Calculations on Ag6SnSb (space group P4/mmm, no. 123) with DFT (PBEsol) yield a V/N of 18.4 Å^3/atom.
Calculations on Fe substituting for Rh (site 1 of 2) in NbRh (space group Pmma) (1 in 12) with DFT (r2SCAN) yield a DOS within ~0.4 eV of E_F of 0.887 states/eV per atom.
Calculations on the (100) La3As2S surface (space group Immm, no. 71) (thickness t = 8.5 Å) with r2SCAN+SOC yield a vacuum work function of 2.76 eV.
Experimentally, FeSi2 (Cmce) has a work function of 4.7 eV (film, ultraviolet photoelectron spectroscopy). With DFT (r2SCAN), we obtain for the (101) surface of FeSi2 (space group P4/mmm) (4.8 Å film) a vacuum work function of 4.53 eV.
With AM05, we obtain for a neutral H vacancy (4-fold site) in BaCa2Ti2H14 (space group I4/mmm, no. 139) (supercell size: 38 atoms, reference: pure elements) (remark: doubtful: it includes the strain energy of another functional's geometry) a defect formation energy of 0.84 eV.
With r2SCAN+D3(BJ)-ATM+SOC, we obtain for the (101) W5RuIr4 surface (space group P4/mmm, no. 123) (thickness t = 10.9 Å) (remark: doubtful: it includes the strain energy of another functional's geometry) a surface energy γ of 3.74 J/m^2.
With HSE12, we obtain for the (11-20) V4AgGaC2 surface (space group P-6m2, no. 187) (thickness t = 5.8 Å) an ionization energy of 3.87 eV.
Calculations on MnCo2Ga8 (space group Cmmm, no. 65) with PET-OMat-S (machine-learned potential) yield an E_f of -0.19 eV atom⁻¹.